alpha-Sc, +2.25% biaxial strain in the (10-10) plane by DFT-PBEsol (remark: without LO-TO splitting) -> highest-frequency Γ mode without LO–TO splitting 215 cm^-1 [measured: unstrained Sc (P63/mmc): highest zone-centre phonon = 230.5 cm⁻¹ (inelastic neutron scattering)]
inverse Heusler AlCoMn2 [F-43m], +0.8% biaxial strain in the (001) plane by DFT-PBEsol (remark: doubtful; without LO-TO splitting) -> highest-frequency Γ mode without LO–TO splitting 377 cm^-1
TeSe5 [C2], at 1.5 GPa by DFT-PBE (remark: without LO-TO splitting) -> highest-frequency Γ mode without LO–TO splitting 208 cm^-1
SbGa2P2As [Imm2] by PET-MAD-S 1.6 (machine-learned potential) (remark: without LO-TO splitting) -> highest-frequency Γ mode without LO–TO splitting 335 cm^-1
Nb2Ca2O7 [Cmc21] by SevenNet-l3i5 (machine-learned potential) (remark: without LO-TO splitting) -> highest-frequency Γ mode without LO–TO splitting 854 cm^-1
GeC [P3m1], -4.5% biaxial strain in the (0001) plane, other dimensions held by DFT-PBEsol (remark: without LO-TO splitting) -> highest-frequency Γ mode without LO–TO splitting 833 cm^-1
AuPdLi2 [Fm-3m] by DFT (r2SCAN) (remark: without LO-TO splitting) -> highest-frequency Γ mode without LO–TO splitting 426 cm^-1
Ni2PCl [P-4m2], +3% biaxial strain in the (001) plane by MACE-MPA-0 (machine-learned potential) (remark: without LO-TO splitting) -> highest-frequency Γ mode without LO–TO splitting 357 cm^-1
ordered Hf0.5Zr0.5O2 [P-4m2], -0.75% biaxial strain in the (001) plane by DFT-PBE (remark: without LO-TO splitting) -> highest-frequency Γ mode without LO–TO splitting 656 cm^-1
MnCoAlSi [F-43m], +0.75% uniaxial strain along [111] by DFT-PBE (remark: without LO-TO splitting) -> highest-frequency Γ mode without LO–TO splitting 367 cm^-1
WSe2, sheet by DFT-PBE (remark: without LO-TO splitting) -> highest-frequency Γ mode without LO–TO splitting 298 cm^-1
Pb2Si3C3Sn2 [R3m] by SevenNet-0 (machine-learned potential) (remark: without LO-TO splitting) -> highest-frequency Γ mode without LO–TO splitting 762 cm^-1